Calculated properties

HISS gives the (100) surface of AgCuF3 (Pnma) (8.3 Å film) a maximum local spin moment of 0.866 Bohr magnetons.
LDA+U+SOC predicts that hexagonal BeLa₃CrS₇ (P6₃) (remark: not the ground state) has a maximum local spin moment of 3.152 Bohr magnetons and a largest single-atom μ_orb (magnitude) of 0.020 Bohr magnetons.
GGA-PBEsol gives a Mo(La) center in delafossite LaCuO₂ (1-in-13 replacement) (remark: doubtful: differences from other cells or methods may come from unequal k-meshes, smearings or other settings) a maximum local spin moment of 1.615 Bohr magnetons.
HSE predicts that perovskite ScVO₃ has a maximum local spin moment of 1.615 Bohr magnetons.
HSE gives a (101̄0) slab of hexagonal TlCoCl₃ (P6₃/mmc) (17.6 Å slab) a maximum local spin moment of 2.698 Bohr magnetons.
HISS gives a sheet of Hf2VS4Te2 (C2/m) (1 layer) a maximum local spin moment of 1.833 Bohr magnetons.
r²SCAN gives monoclinic Ag₂ZnCoTeO₆ (C2) a maximum local spin moment of 2.671 Bohr magnetons, a median of the energy distribution of optical transitions of 6.901 eV and a mixing energy relative to Ag₂Zn₂TeO₆ and Ag₂Co₂TeO₆ in the C2/m structure of -0.144 meV/atom.
r²SCAN+D3(BJ) predicts that BaCaRuAlO6 (F-43m) (remark: not the ground state) has a maximum local spin moment of 1.689 Bohr magnetons.
HISS predicts that the (100) surface of Cr2MnZnF8 (C2/m) (10.2 Å film) (remark: not the ground state) has a maximum local spin moment of 4.425 Bohr magnetons.
mBEEF gives a Sr(Cs)⁰ center (14-fold site) in tetragonal Cs₂Sr₂AsSb (P4mm) (24-atom simulation cell) a maximum local spin moment of 0.029 Bohr magnetons.
r²SCAN predicts that UO2 (Fm-3m) has a maximum local spin moment of 2.025 Bohr magnetons. Experimentally, UO2 (Fm-3m) has an ordered moment of 1.74 μB (for U).
HSE predicts that rhombohedral Mg₂PbMnO₆ (R3) has a maximum local spin moment of 2.957 Bohr magnetons.